Computed values

cubic GaMo₄S₈ (#216); HSE06; calculated band gap: 0.84 eV
rhombohedral LaIr₃ (#166); LDA; volume: 17.8 Å³ per atom
Cs2CdSn3Se8 (P212121); LDA; lattice constant a: 7.782 Å; lattice constant b: 12.194 Å; lattice constant c: 18.128 Å; vs experiment: a = 7.934, b = 12.734, c = 18.539 Å (293 K, diffraction, on the paper's own axes)
B1 CsH; r²SCAN+rVV10; calculated band gap: 2.55 eV; vs experiment: band gap 4.4 eV (at zero pressure)
powellite (CaMoO₄); PBE+U (remark: of the electrons alone, at long wavelengths); refractive index: 1.97; birefringence: 0.00401; vs experiment: refractive index 1.974 (powellite, tetragonal, at 589 nm), size of the birefringence 0.011 (powellite, at 589 nm)
monoclinic Pb₂NbO₂(SeO₃)₂Cl (#4), at the r²SCAN equilibrium geometry; LAK; calculated band gap: 2.87 eV; vs experiment: Pb2NbO2(SeO3)2Cl (monoclinic): band gap 3.67 eV
orthorhombic Rb₂CuCl₄ (#64); HSE06+D3; calculated band gap: 2.54 eV
rhombohedral Sn₄As₃ (#166); AM05 (remark: without LO-TO splitting); highest zone-center phonon: 165 cm⁻¹; vs experiment: Sn4As3 (R3m): highest zone-centre phonon 178 cm⁻¹ (single crystal, polarized Raman)
tetragonal BaFeSi₄O₁₀ (#130); PBE0; isotropic shear modulus: 29.8 GPa; isotropic Young's modulus: 80.3 GPa; isotropic Poisson's ratio: 0.348; elastic constant C11: 175 GPa; elastic constant C12: 87.4 GPa; elastic constant C13: 56.4 GPa
ZrSeS (P3m1), on the r2SCAN+rVV10 structure; B3LYP (remark: it relaxed far from the starting structure); calculated least direct gap: 2.39 eV
rock-salt CaSe; HSE06; volume: 26.3 Å³ per atom
YbIn3 (Pm-3m); revPBE+D3; formation energy: -0.43 eV per atom